Task: estimate the r2SCAN meta-GGA result for Zn₃InGaN₄ (P1).
Answer: volume per atom 13 Å^3/atom

Task: estimate the r2SCAN meta-GGA result for SrCoMnN₂ (C2/m).
Answer: volume per atom 16 Å^3/atom

Task: estimate the r²SCAN+rVV10 result for Cu₄(SO₄)Te (P1̄).
Answer: volume per atom 14 Å^3/atom

Task: estimate the r²SCAN+U result for Ni2HfO4 (Pnma).
Answer: volume per atom 10 Å^3/atom

Task: estimate the r2SCAN meta-GGA result for YCu (Cmcm).
Answer: volume per atom 22 Å^3/atom

Task: estimate the r²SCAN+rVV10 result for Ag4ZnS3 (P1).
Answer: volume per atom 19 Å^3/atom

Q: What does r²SCAN+U give for Li₄Pb₃Ni₃Nb₂O₁₆ (Cm)?
A: The volume per atom is 12 Å^3/atom.

Task: estimate the r²SCAN+rVV10 result for InAlSe3 (P61).
Answer: volume per atom 27 Å^3/atom

Q: What does r²SCAN+U give for InTiO3 (P2/m)?
A: The volume per atom is 13 Å^3/atom.

Q: What does DFT (PBEsol) give for HfNbMn₄ (P6₃mc)?
A: The volume per atom is 13 Å^3/atom.

Task: estimate the r2SCAN meta-GGA result for NbCrCo₂ (Cmcm).
Answer: volume per atom 13 Å^3/atom

Q: What does r2SCAN meta-GGA give for Li₂BeCl₄ (I4̄2m)?
A: The volume per atom is 22 Å^3/atom.

Task: estimate the r2SCAN meta-GGA result for MgFeCu₂ (Cm).
Answer: volume per atom 14 Å^3/atom

Q: What does r2SCAN meta-GGA give for Cs₂MgAu₄ (Pnma)?
A: The volume per atom is 33 Å^3/atom.

Q: What does r2SCAN meta-GGA give for CuInO (Cc)?
A: The volume per atom is 14 Å^3/atom.

Task: estimate the r2SCAN meta-GGA result for Zn₄MoN₄ (P2₁).
Answer: volume per atom 13 Å^3/atom

Task: estimate the r2SCAN meta-GGA result for Y₈TiB₁₂CO₂ (P3̄m1).
Answer: volume per atom 12 Å^3/atom

Task: estimate the r2SCAN meta-GGA result for Ti₇CrAl₂₄ (P4/mmm).
Answer: volume per atom 16 Å^3/atom

Task: estimate the r2SCAN meta-GGA result for BaLa₂O₄ (P2/m).
Answer: volume per atom 21 Å^3/atom

Task: estimate the r2SCAN meta-GGA result for V9Cr3Ni4 (P42/mmc).
Answer: volume per atom 12 Å^3/atom

Q: What does r2SCAN meta-GGA give for LiAgSn₂F₁₀·2H₂O (P1)?
A: The volume per atom is 12 Å^3/atom.

Task: estimate the r²SCAN+rVV10 result for VTe (R-3m).
Answer: volume per atom 23 Å^3/atom
In experiments on VTe (P63/mmc), the volume is 20.61 Å³/atom (diffraction).

Q: What does r2SCAN meta-GGA give for BaMo₂O₇ (P2₁/c)?
A: The volume per atom is 15 Å^3/atom.

Q: What does r²SCAN+U+rVV10 give for CoSnO₄ (Pnma)?
A: The volume per atom is 11 Å^3/atom.

Task: estimate the r²SCAN+rVV10 result for PbSc₂Se₄ (Pnma).
Answer: volume per atom 24 Å^3/atom

Q: What does r2SCAN meta-GGA give for Zr₂CuSi (Pmc2₁)?
A: The volume per atom is 18 Å^3/atom.

Task: estimate the r²SCAN+rVV10 result for La₂SnO₅ (Pna2₁).
Answer: volume per atom 14 Å^3/atom

Task: estimate the r2SCAN meta-GGA result for Mg₃Pt₅F₂₄ (R3̄).
Answer: volume per atom 13 Å^3/atom

Task: estimate the r2SCAN meta-GGA result for Ni₂Pd₆Te (Cmmm).
Answer: volume per atom 16 Å^3/atom

Task: estimate the r2SCAN meta-GGA result for GeWO5 (Pmc21).
Answer: volume per atom 13 Å^3/atom

Task: estimate the r²SCAN+rVV10 result for Al₂Se₃ (Cc) (spin-restricted).
Answer: volume per atom 25 Å^3/atom
In the lab, Al2Se3 (Cc) shows a volume of 24.63 Å³/atom (diffraction).

Q: What does r²SCAN+rVV10 give for CdSn₅Sb₂ (I4̄2m)?
A: The volume per atom is 35 Å^3/atom.